DFT results

W3N (space group P6322) by WC → N(E) within ~0.2 eV of E_F 0.538 states/eV per atom
ordered In0.75Ga0.25P0.75As0.25 (space group Amm2) by evGW0@r2SCAN → calculated bandgap 0.99 eV
AlMo3 (space group Immm) by MACE-MPA-0 (machine-learned potential) → formation energy -0.11 eV per atom
ZnGaAlS4 (space group I-4), -2.4% (001) biaxial strain by r2SCAN+rVV10 (remark: doubtful) → hole effective mass (harmonic mean over directions) 0.579 mₑ
epsilon-Ag3Sn (space group Pmmn), applied [010]–[001] shear of +3% by OFR2 → N(E) within ~0.2 eV of E_F 0.283 states/eV per atom
Sr6IrO (space group P-31m), -0.8% uniaxial strain along [0001] by HISS → N(E) within ~0.2 eV of E_F 0.556 states/eV per atom, energy difference ΔE with respect to the unstrained lattice 0.505 meV/atom, uniaxial stress (+ tensile, − compressive) -0.517 GPa
BI3 (space group P63/m), at 8 GPa by PBEsol+D3 → modulus of rigidity (Hill average) 25.46 GPa, Young's modulus (Voigt–Reuss–Hill average) 65.14 GPa, elastic tensor component C11 99.37 GPa, elastic tensor component C12 29.04 GPa, elastic tensor component C13 27.55 GPa
ordered Hg0.375Zn0.625S0.625Se0.375 (space group P3m1), -1% (0001) biaxial strain by r2SCAN → mean atomic volume 22.7 Å^3/atom
Cu2CdGeSe3Te (space group Cm) by PET-MAD-S 1.6 (machine-learned potential) → formation energy -0.36 eV per atom
In2Ga2AlSb5 (space group C2221) by PBEsol → mean atomic volume 31.0 Å^3/atom
Au3Ge (space group Pm-3m) by PBEsol → density 15.91 g/cm³, mean nearest-neighbour (NN) spacing 2.904 Å, lattice constant a 4.107 Å, minimum pair distance r_min around Au sites 2.904 Å
LiYPo2 (space group R-3m) by PBEsol → calculated direct band gap 1.694 eV
h-BN (space group P63/mmc), -3.6% uniaxial strain along [1-100] by rev-vdW-DF2 → mean atomic volume 8.7 Å^3/atom [lab value: unstrained BN (P63/mmc): volume = 9.04 Å³/atom (diffraction)]
TiP2O6F2 (space group P-3) by HSE06+D3 → calculated direct band gap 4.695 eV
Ce2O2S (space group P-3m1), +3% (0001) biaxial strain by PBEsol → mean atomic volume 18.3 Å^3/atom
ordered Mg0.5Zn0.5O (space group I-42d), -0.75% (001) biaxial strain by PBEsol → lattice constant a 4.508 Å, length of lattice vector c 9.290 Å, density 4.280 g/cm³, mean nearest-neighbour (NN) spacing 1.969 Å, shortest center-to-vertex distance in the O coordination polyhedron 1.966 Å, maximum distance from O to its first-shell neighbors 1.978 Å
Pd2PtC2 (space group C2) by MS-B86bl → N(E) within ~0.2 eV of E_F 0.441 states/eV per atom
ordered TaSi0.5Ge1.5 (space group C2) by r2SCAN → mean bond length between the Ta site and its 10 nearest neighbours 2.797 Å
Ga2S2Te (space group I41md), -1% (110) biaxial strain by PBEsol → calculated direct band gap 2.033 eV
TmZnSn (space group P63/mmc) by PBEsol → magnetic moment 0.41 μ_B/atom
TiBi2Sb (space group Cmc21), on the lattice of HfBi2Sb by PBEsol → calculated bandgap 0.00 eV
C18H14O2S2 (space group P-1) by CHGNet 0.3.0+D3(BJ) (machine-learned potential) (remark: without LO-TO splitting) → maximum zone-center phonon frequency (no LO-TO splitting) 3224 1/cm
MgYAg2 (space group P4/mmm) by PET-OMat-S (machine-learned potential) (remark: without LO-TO splitting) → maximum zone-center phonon frequency (no LO-TO splitting) 194 1/cm
HgBr2 (space group Cmc21) by HSE06@PBE → calculated bandgap 3.31 eV [lab value: band gap = 3.3 eV]